Crystal  Symmetry  System  Functional  Remark  Computed smallest valence-to-conduction band gap at the same k-point [eV]  measured
stibnite (Sb2S3)  -  ultrathin sheet, 1-layer slab  HSE06@PBE  -  2.144  bulk Sb2S3 (Pnma): smallest direct gap 1.72 eV (single crystal, direct, optical absorption)
(100) monoclinic Sn7S2Se5 surface  C2/m  slab thickness = 8.4 Å  r2SCAN  doubtful: the gap is so narrow that the bands may be crossed or inverted  0.172  -
CuAlTe2  I-42d  (110) surface, 8.6 Å film  PBE  -  1.279  bulk CuAlTe2 (I-42d): band gap 2.06 eV
monoclinic CuTe2Cl  P2_1/c  ultrathin sheet, 1-layer slab  LDA  -  1.126  -
(001) tetragonal Ge surface  P4_32_12  8.8 Å layer with hydrogen surface passivation  HSE06@PBE  -  2.130  -
(11-20) CuPt-type In0.5Ga0.5As surface  -  slab thickness = 12.5 Å  r2SCAN  -  1.067  bulk In0.5Ga0.5As (alloy, F-43m): band gap 0.75 eV
AlBN2  P3m1  (11-20) surface, 5.7 Å film  PBE  -  2.425  -
Ga5P2As3  R3m  (11-20) surface, 4.0 Å film  PBE  -  1.856  bulk GaAs0.6P0.4 (alloy, F-43m): band gap 1.91 eV (300 K)
Mg3ZnO4  P3m1  (11-20) surface, 6.6 Å film  HSE06@PBE  -  4.043  -
(010) monoclinic Sr2CN2Cl2 surface  C2/m  slab thickness = 4.2 Å  revPBE+D3(BJ)  -  3.384  -
(110) chalcopyrite MgSnAs2 surface  -  slab thickness = 6.5 Å  PBE  -  0.610  -
GaAl2PAs2  P3m1  -  PBEsol  -  1.361  -